{"formula": "orthorhombic MgGeN2", "sg": "Pna21", "case": "(100) surface, 8.2 Å film", "xc": "GGA-PBE", "calculated Eg^dir [eV]": 1.422, "lab value": "MgGeN2 (Pna21): band gap = 4.28 eV (film, optical transmittance)"}
{"formula": "Ge2HfSi2Zr", "sg": "F222, No. 22", "xc": "r2SCAN meta-GGA", "remark": "doubtful: it includes the strain energy of another functional's geometry", "mixing energy relative to ZrGeSi and HfGeSi in the F222 structure [meV atom⁻¹]": 0.159}
{"formula": "(111)-oriented cubic Ag2O surface", "case": "5.4 Å film", "xc": "HSEsol", "calculated band gap [eV]": 1.65, "lab value": "bulk Ag2O (Pn-3m): band gap = 1.2 eV"}
{"formula": "(11-20)-oriented BeCdSeTe surface", "sg": "P3m1, No. 156", "case": "12.5 Å film", "xc": "PBE0@PBE", "valence band maximum below the vacuum level [eV]": 6.34}
{"formula": "GeBiSbTe4", "sg": "R3m", "xc": "rev-vdW-DF2", "volume [Å³ per atom]": 31.8}
{"formula": "(100)-oriented Ni2Si2Y surface", "sg": "I4/mmm, No. 139", "case": "7.9 Å film", "xc": "r2SCAN meta-GGA", "work function φ [eV]": 4.25}
{"formula": "Na3S4Se2Y3", "sg": "P-1, No. 2", "xc": "GGA-PBEsol", "remark": "doubtful", "electron band mass [m0]": 0.51}
{"formula": "AlO4ScZn", "sg": "R3m, No. 160", "xc": "GGA-PBE", "remark": "doubtful: it includes the strain energy of another functional's geometry", "enthalpy of formation [eV per atom]": -2.75}
{"formula": "In2SSe", "sg": "R3m, No. 160", "case": "ultrathin sheet, 1 layer", "xc": "GGA-PBE", "remark": "doubtful", "CBM depth below vacuum [eV]": 4.58}
{"formula": "Hf3Se5Te", "sg": "Cm, No. 8", "xc": "GGA-PBEsol", "remark": "doubtful", "electronic DOS in a window of about ±0.2 eV centered on the Fermi energy [states/eV per atom]": 0.090}
{"formula": "EuPbS2", "sg": "R-3m", "case": "Li substituting for Pb, 25% Li", "xc": "GGA-PBE", "a [angstrom]": 4.166, "c-axis lattice parameter [angstrom]": 20.44, "average bond length at the dopant site (6 nearest neighbors) [angstrom]": 2.961, "volume change per atom [%]": -3.335}
{"formula": "Al4As5Ga2P", "sg": "Cm, No. 8", "xc": "PBE+D3(BJ)", "calculated widest gap in the density of states around EF [eV]": 1.120, "calculated HOMO-LUMO gap [eV]": 1.120}
{"formula": "(010)-oriented HfS4Ti surface", "sg": "Pc, No. 7", "case": "18.6 Å film", "xc": "revPBE", "CBM depth below vacuum [eV]": 5.13}
{"formula": "RhCoAl2", "sg": "P4/mmm", "case": "(110) surface, 4.2 Å film", "xc": "GGA-PBE", "electronic DOS in a window of about ±0.2 eV centered on the Fermi energy [states/eV per atom]": 0.980, "spin polarization near the Fermi level [%]": -41.88, "largest atomic spin magnetic moment [μ_B]": 0.893}
{"formula": "MoSe2Te2Ti", "case": "ultrathin sheet", "xc": "revPBE", "valence band maximum below the vacuum level [eV]": 4.93}
{"formula": "Al4GaP5", "sg": "I-4, No. 82", "xc": "GGA-PBEsol", "a [angstrom]": 8.641, "c-axis lattice parameter [angstrom]": 5.465}
{"formula": "Cd6SbSn", "sg": "P4/mmm, No. 123", "case": "Pb atom occupying a Cd lattice site (next to 8 Cd and 2 Sb), 4.17% Pb", "xc": "r2SCAN meta-GGA", "a [angstrom]": 5.775, "c-axis lattice parameter [angstrom]": 5.933, "average bond length at the dopant site (10 nearest neighbors) [angstrom]": 3.286, "volume change per atom [%]": 1.396}
{"formula": "GaInS2", "sg": "P-3m1, No. 164", "case": "ultrathin sheet, 3 layers", "xc": "HSE06@PBE", "remark": "doubtful", "valence band maximum below the vacuum level [eV]": 6.29}
{"formula": "chalcopyrite P2SnZn", "xc": "r2SCAN meta-GGA", "frequency of the highest optical mode at Γ in the computed cell [1/cm]": 355.7}
{"formula": "(11-20)-oriented AgCu surface", "sg": "P3m1, No. 156", "case": "5.5 Å film", "xc": "GGA-PBEsol", "work function φ [eV]": 4.35}
{"formula": "GeO4Sn", "sg": "I-4m2, No. 119", "xc": "rigid-ion Morse (force field)", "volume [Å³ per atom]": 11.7}
{"formula": "LaMnSi2", "sg": "Cmcm", "case": "(001) surface, 10.0 Å film", "xc": "DFT-LDA", "net magnetization [μ_B/atom]": 0.49}
{"formula": "(010)-oriented Cd2MgS3 surface", "sg": "Imm2, No. 44", "case": "12.2 Å film", "xc": "GGA-PBEsol", "CBM depth below vacuum [eV]": 4.30}
{"formula": "(11-20)-oriented C4GeSi3Sn2 surface", "sg": "R3m, No. 160", "case": "6.8 Å film", "xc": "MACE-MPA-0 (machine-learned potential)", "surface energy σ [J/m2]": 1.00}
{"formula": "γ-NOTa", "xc": "GGA-PBEsol", "remark": "doubtful: it includes the strain energy of another functional's geometry", "enthalpy of formation [eV per atom]": -1.99}
{"formula": "AuH4Li3O4", "sg": "Cm, No. 8", "case": "ultrathin sheet, 1 layer", "xc": "PBE0@PBE", "calculated Eg^dir [eV]": 4.660}
{"formula": "AlInO3", "sg": "R32, No. 155", "xc": "PBE+D3(BJ)", "volume [Å³ per atom]": 10.7}
{"formula": "orthorhombic FeS2", "xc": "SevenNet-l3i5 (machine-learned potential)", "enthalpy of formation [eV per atom]": -0.54, "lab value": "formation enthalpy = -169.4 kJ/mol (marcasite, 298 K)"}
{"formula": "IrNi3Si4Ti4", "sg": "Pm, No. 6", "case": "neutral Ti vacancy (next to 2 Ir, 4 Ni and 5 Si), 24-atom cell, from the pure elements", "xc": "DFT-LDA", "remark": "doubtful: it includes the strain energy of another functional's geometry", "defect formation energy [eV]": 4.23}
{"formula": "zinc-blende GeSi", "sg": "F-43m, No. 216", "xc": "GGA-PBEsol", "volume [Å³ per atom]": 21.3}
{"formula": "zinc-blende CdSe", "sg": "F-43m", "xc": "DFT-LDA", "calculated widest gap in the density of states around EF [eV]": 0.406, "calculated HOMO-LUMO gap [eV]": 0.406, "lab value": "band gap = 1.7 eV (zincblende, 300 K)"}
{"formula": "thorite (O4SiTh)", "case": "(110) slab, 12.6 Å film", "xc": "HSE06 hybrid DFT", "calculated Eg^dir [eV]": 5.880}